DFT results

purple plague (AuAl<sub>2</sub>) [Fm-3m] by rSCAN → atomic volume 18.1 Å³/atom [experimental value: volume = 18.00 Å³/atom (diffraction)]
ZrGe2 [Cmcm] by r2SCAN → atomic volume 18.2 Å³/atom [experimental value: volume = 17.78 Å³/atom (diffraction)]
Co4Pt2Al3Ga3 [Pmmm], 1 + 1 superlattice by SevenNet-0 (machine-learned potential) (remark: doubtful: it relaxed to a cell whose proportions differ from the given one's by over 8%) → atomic volume 12.9 Å³/atom
L10 CoPt by EAM (force field) → atomic volume 12.9 Å³/atom [experimental value: volume = 13.34 Å³/atom (diffraction)]
FePtNi [P-6m2] by PBEsol → atomic volume 12.5 Å³/atom
NaLaNiCuAs2 [P3m1], 1 + 1 superlattice by OFR2 → atomic volume 19.8 Å³/atom
Rb<sub>2</sub>AgP [Cmcm] by PET-OMAD-S (machine-learned potential) → atomic volume 30.1 Å³/atom
BaSrEuBi<sub>2</sub> [P2/m], (1,1) superlattice by PET-OMat-S (machine-learned potential) → atomic volume 42.8 Å³/atom
Zr<sub>4</sub>Co<sub>3</sub>Ga [P4/mmm] by SOGGA11 → atomic volume 17.3 Å³/atom
Nb2Co3Ge [P63/mmc] by MACE-MPA-0 (machine-learned potential) → atomic volume 13.1 Å³/atom
AgAuCu<sub>4</sub> [Amm2], (1,1) superlattice by PBEsol → atomic volume 13.4 Å³/atom
Ni<sub>3</sub>Pd<sub>3</sub>Cd<sub>2</sub> [P-6m2], (1,1) superlattice by HSE06 → atomic volume 15.3 Å³/atom
BaZrAs<sub>2</sub> [P6<sub>3</sub>/mmc] by SevenNet-0 (machine-learned potential) → atomic volume 27.6 Å³/atom
Mg<sub>4</sub>Co<sub>2</sub>Zn<sub>3</sub>Cd<sub>3</sub> [R-3m], (1,1) superlattice by MACE-MPA-0 (machine-learned potential) → atomic volume 18.0 Å³/atom
CuAuS<sub>2</sub>F<sub>2</sub> [P2/c], (2,2) superlattice by rVV10 → atomic volume 17.1 Å³/atom
Hf<sub>2</sub>Nb<sub>2</sub>C<sub>2</sub>SeS [P-6m2], (1,1) superlattice by PBEsol → atomic volume 14.4 Å³/atom